Ni3In2Se2 shandite: theory against experiment

Lattice constant c
- calculated, GGA-PBEsol: 14.08 Å
- calculated, r²SCAN: 14.16 Å
- lab: 14.24 Å (295 K, powder XRD)
- lab: 14.214 Å (powder XRD)
- lab: 14.202 Å (powder X-ray diffraction)

Lattice constant a
- calculated, GGA-PBEsol: 5.349 Å
- calculated, r²SCAN: 5.418 Å
- lab: 5.414 Å (293 K, X-ray diffraction)
- lab: 5.416 Å (powder X-ray diffraction)